First-principles data

ZrTiCl6 in Fm-3m by SOGGA (remark: not the ground state; doubtful: it includes the strain energy of another functional's geometry) => formation energy per atom -1.58 eV/atom
Al1 Mg2 Sc1 in P4/mmm, #123 by r²SCAN+SOC => calculated bandgap 0.00 eV
Ba3 O18 Pb3 Sr2 Ta4 in P-6, #174 by DFT-LDA => calculated bandgap 2.25 eV
Lu3 Mg1 O1 in Pm-3m, #221 by DFT (PBEsol) => lowest q = 0 optical phonon frequency ν_opt (minus sign if imaginary) 98.34 cm⁻¹
Mg2Zn2S3Se in Pm, +0.8% uniaxial strain along [010] by DFT (PBEsol) => static relative permittivity 8.1
beta-HgS, biaxially strained by +1% in the (001) plane by Stillinger-Weber (force field) => strain energy 1.240 meV/atom, ⟨σ∥⟩ (tension positive) 0.786 GPa
h-BN in P6₃/mmc, #194, [11-20]–[0001] shear strain: +2.4% by GFN1-xTB (tight binding) (remark: doubtful: differences from other cells or methods may come from unequal k-meshes, smearings or other settings; without LO-TO splitting) => highest optical phonon frequency at Γ 1255 cm⁻¹; vs measured: unstrained BN (hexagonal, AA' stacking, P63/mmc): highest zone-centre phonon = 1366 cm⁻¹ (Raman spectroscopy)
Au2 Ba2 In1 in Immm, #71 by HSEsol => calculated bandgap 0.00 eV
ScPdAuSn in F-43m by DFT-LDA => near-Fermi-level density of states (DOS, window half-width ≈ 0.2 eV) 0.409 states/eV per atom, ⟨vF⟩ 6.487 10⁵ m/s
B1 Si2 Ti6 in P-62m, #189 by HSE06 hybrid DFT (remark: doubtful: it includes the strain energy of another functional's geometry) => formation energy per atom -0.74 eV/atom
O4 Si1 Sr2 in Fddd, #70 by r2SCAN meta-GGA => atomic volume 15.1 Å³/atom
Cd2Hg4STe5 in P3m1, +0.5% uniaxial strain along [1-100] by PET-MAD-S 1.6 (machine-learned potential) (remark: without LO-TO splitting) => highest optical phonon frequency at Γ 255 cm⁻¹
Ag3 Fr1 S2 in P-3m1, #164 by r2SCAN meta-GGA => formation energy per atom -0.53 eV/atom
Au1 Cu1 In2 O4 in P-6m2, #187, at 4 GPa by HISS => lowest q = 0 optical phonon frequency ν_opt (minus sign if imaginary) 35.01 cm⁻¹
Ga3 P2 Sb1 in P-4m2, #115 by r²SCANh => calculated bandgap 1.24 eV; vs measured: Ga3 P2 Sb1 (alloy, F-43m): band gap = 1.65 eV (film)
Cl2 F1 Rb1 in P4/mmm, #123, uniaxially strained by +0.5% along [100] by HSE06 hybrid DFT (remark: without LO-TO splitting) => highest optical phonon frequency at Γ 496 cm⁻¹
MgMoN2 in P63/mmc by PET-OMAD-S (machine-learned potential) => bulk modulus B 251 GPa
PdPt2Sb2 in R-3m, +2% uniaxial strain along [1-100] by optB86b-vdW => near-Fermi-level density of states (DOS, window half-width ≈ 0.2 eV) 0.373 states/eV per atom
ordered Sc₀.₄In₀.₂Al₀.₄N in R-3m, #166, biaxially strained by -2.4% in the (0001) plane by DFT (PBEsol) (remark: without LO-TO splitting) => highest optical phonon frequency at Γ 743 cm⁻¹
MgCdSSe in Pmm2 by vdW-DF3-opt1 => formation energy per atom -1.05 eV/atom
Mg2 Si2 Sr1 in I4/mmm, #139 by MS2 => near-Fermi-level density of states (DOS, window half-width ≈ 0.2 eV) 0.202 states/eV per atom
ordered Cd₀.₂₅Hg₀.₅Mg₀.₂₅S in Cm, #8 by r2SCAN meta-GGA => conduction-band effective mass 0.14 m0
Ag1 Co2 Ru1 in P3m1, #156 by r2SCAN meta-GGA => near-Fermi-level density of states (DOS, window half-width ≈ 0.2 eV) 0.764 states/eV per atom, ⟨vF⟩ 3.590 10⁵ m/s, spin polarization near EF -26.69 %, largest atomic spin magnetic moment 1.995 μ_B
Ge3 Pb1 in R3m, #160, lattice fixed to that of SnGe₃ by PET-MAD-S 1.6 (machine-learned potential) (remark: without LO-TO splitting) => highest optical phonon frequency at Γ 281 cm⁻¹